| compound | space group | case | measured | theory | result |
|---|---|---|---|---|---|
| PtCo3 | Pm-3m, no. 221 | - | a = 3.664 Å | r²SCAN | calculated density 12.66 g/cm³; mean NN distance 2.583 angstrom; lattice parameter a 3.653 angstrom; average Co-site bond length (12 nearest neighbors) 2.583 angstrom |
| BaCa2PAs | P4mm, no. 99 | - | - | DD-r²SCANH | calculated bandgap 2.77 eV |
| ZnV2O6 | C2 | +3.6% shear strain between [010] and [001] | - | PBEsol | E_strain 1.687 meV atom⁻¹; σ_shear 1.135 GPa |
| YPdP | P63/mmc | +2% biaxial strain in the (0001) plane | - | OFR2 | E_strain 10.73 meV atom⁻¹; average in-plane stress (σxx + σyy)/2 (tensile > 0) 4.898 GPa |
| K2TaNbO6 | R3m, no. 160 | - | - | PET-OMAD-S (machine-learned potential) | V/N 12.7 Å³ per atom |
| GdOH | P4/nmm, no. 129 | - | - | LDA+U | V/N 10.8 Å³ per atom |
| Zn4STe3 | I-42m | - | - | HSEsol+SOC | calculated bandgap 1.96 eV |
| CuAu2In4 | R-3m | - | - | PBEsol | V/N 21.4 Å³ per atom |